Tl₂AgVS₄ (space group Fddd) | r2SCAN+rVV10 | energy of formation: -0.7 eV/atom
Ti₂Rh₂SnSb (space group I-42d) | PBEsol | energy of formation: -0.7 eV/atom
RbMnOCl₂ (space group I4/mcm) | r2SCAN+U | energy of formation: -1.7 eV/atom
K2LaBiSe4 (space group P2/m) | HSE06+D3 | energy of formation: -1.5 eV/atom
wurtzite InSb | r2SCAN+rVV10 | energy of formation: -0.2 eV/atom; vs expt.: InSb (F-43m): formation enthalpy -30.5 kJ/mol
Rh₂Pt₃In₆ (space group P4/mmm) | PBE | energy of formation: -0.4 eV/atom
Ca(OH)₂ (space group Pmn2₁) | r2SCAN+D3 | energy of formation: -2.0 eV/atom; vs expt.: Ca(OH)2 (CdI2 type, P-3m1): formation enthalpy -235.5 kcal/mol (298 K)
K2PtI4Br2 (space group I4/mmm) | r2SCAN+rVV10 | energy of formation: -0.9 eV/atom
K7Ba4Bi5 (space group I-4) | r2SCAN | energy of formation: -0.8 eV/atom
TlCuHfSe₃ (space group Cmcm) | r2SCAN+rVV10 | energy of formation: -1.0 eV/atom
NiHfTa2O8 (space group Cm) | PBE | energy of formation: -2.6 eV/atom
CuRhCl₄ (space group Imma) | r2SCAN | energy of formation: -0.7 eV/atom
Cu₃I₂Cl (space group Cc) | HSE06+D3 | energy of formation: -0.4 eV/atom
TlCr(SO₄)₂ (space group C2/m) | r2SCAN | energy of formation: -1.7 eV/atom
Cs₃Sn₃Bi (space group P6₃) | r2SCAN+rVV10 | energy of formation: -0.3 eV/atom
AlO(OH) (space group Fdd2) | HSE06 | energy of formation: -2.3 eV/atom; vs expt.: AlO(OH) (boehmite, Cmcm): formation enthalpy -985.3 kJ/mol (298 K)
K₂LiVBr₆ (space group C2/m) | r2SCAN+rVV10 | energy of formation: -1.6 eV/atom
Hf2SCl2 (space group R-3m) | r2SCAN+rVV10 | energy of formation: -1.7 eV/atom
Fe₇Rh₉ (space group Pm-3m) | r2SCAN | energy of formation: -0.2 eV/atom
ThFeNi₄ (space group Cmmm) | r2SCAN | energy of formation: -0.3 eV/atom
rock-salt LaTe (space group Fm-3m) | r2SCAN | energy of formation: -1.8 eV/atom; vs expt.: formation enthalpy -279.2 kJ/mol (298 K, Knudsen effusion mass spectrometry)
Rb₁₃Fe₄O₁₇ (space group P-1) | r2SCAN+U | energy of formation: -1.5 eV/atom
K₂NaPuF₆ (space group Fm-3m) | r2SCAN | energy of formation: -3.4 eV/atom
BaAg₂SiS₄ (space group I-42m) | HSE06 | energy of formation: -1.0 eV/atom
V₂Be₂CN₂ (space group P-3m1) | r2SCAN+rVV10 | energy of formation: -0.9 eV/atom
Cs₃IO₅ (space group Cmcm) | r2SCAN | energy of formation: -1.2 eV/atom
Ba₄PbBiO₈ (space group C2/m) | r2SCAN | energy of formation: -2.2 eV/atom
W₃B (space group Pnma) | PBE | energy of formation: -0.1 eV/atom
BeMnCl₄ (space group Cmcm) | r2SCAN+U | energy of formation: -1.6 eV/atom
BaLu2Si2 (space group P-3m1) | r2SCAN | energy of formation: -0.5 eV/atom
CaZn₂ (space group Fd-3m) | r2SCAN | energy of formation: -0.3 eV/atom; vs expt.: CaZn2 (Imma): formation enthalpy -22.5 kcal/mol, or -0.325 eV/atom (298 K)
LiV₂O₅ (space group P2₁/m) | r2SCAN+U | energy of formation: -2.4 eV/atom